Calculated properties

## TiCoC2 in P4/nmm, tetragonal
revTPSS results
remark: doubtful: it includes the strain energy of another functional's geometry
heat of formation: -0.29 eV per atom

## Cd6LaSc in P4/mmm, tetragonal
HSE06 hybrid DFT results
remark: doubtful: it includes the strain energy of another functional's geometry
heat of formation: -0.27 eV per atom

## KNbS2 in P-6m2
r2SCAN meta-GGA results
heat of formation: -1.41 eV per atom

## K2HgSiSe4 in I-42m, tetragonal
DFT-LDA results
heat of formation: -0.79 eV per atom

## Ga5Al2As5Sb2 in R3m, rhombohedral
MACE-MPA-0 (machine-learned potential) results
heat of formation: -0.29 eV per atom

## AlBN2 in Aem2
r²SCAN+rVV10 results
heat of formation: -1.19 eV per atom

## Mn3AuN in P-4m2, tetragonal
OFR2 results
remark: doubtful: it includes the strain energy of another functional's geometry
heat of formation: -0.37 eV per atom

## Ca3InNSb2 in Immm
revTPSS results
remark: doubtful: it includes the strain energy of another functional's geometry
heat of formation: -0.85 eV per atom

## Si2AsP in Amm2
DFT (PBEsol) results
heat of formation: -0.01 eV per atom

## mohite (dicopper tin trisulfide)
WC results
remark: doubtful: it includes the strain energy of another functional's geometry
heat of formation: -0.35 eV per atom
measured: formation enthalpy -263.8 kJ/mol (powder, measured enthalpy of 2CuS + SnS reaction)

## ordered NbSSe0.5Te0.5, 2D sheet
DFT (PBEsol) results
heat of formation: -0.88 eV per atom

## NiSi (nickel monosilicide) in Pmmn, orthorhombic
DFT (PBEsol) results
heat of formation: -0.55 eV per atom
measured: NiSi (Pnma): formation enthalpy -89.6 kJ/mol, or -0.464 eV/atom (298 K)

## NiCrF5 in C2/c, monoclinic
r2SCAN meta-GGA results
heat of formation: -2.64 eV per atom

## Pt2ZnGa2 in P-3m1
HSE06 hybrid DFT results
heat of formation: -0.72 eV per atom

## GaAl3P2As2 in C2
HSE06 hybrid DFT results
heat of formation: -0.63 eV per atom

## Li2YScTe4 in P-1, triclinic
r2SCAN meta-GGA results
heat of formation: -1.42 eV per atom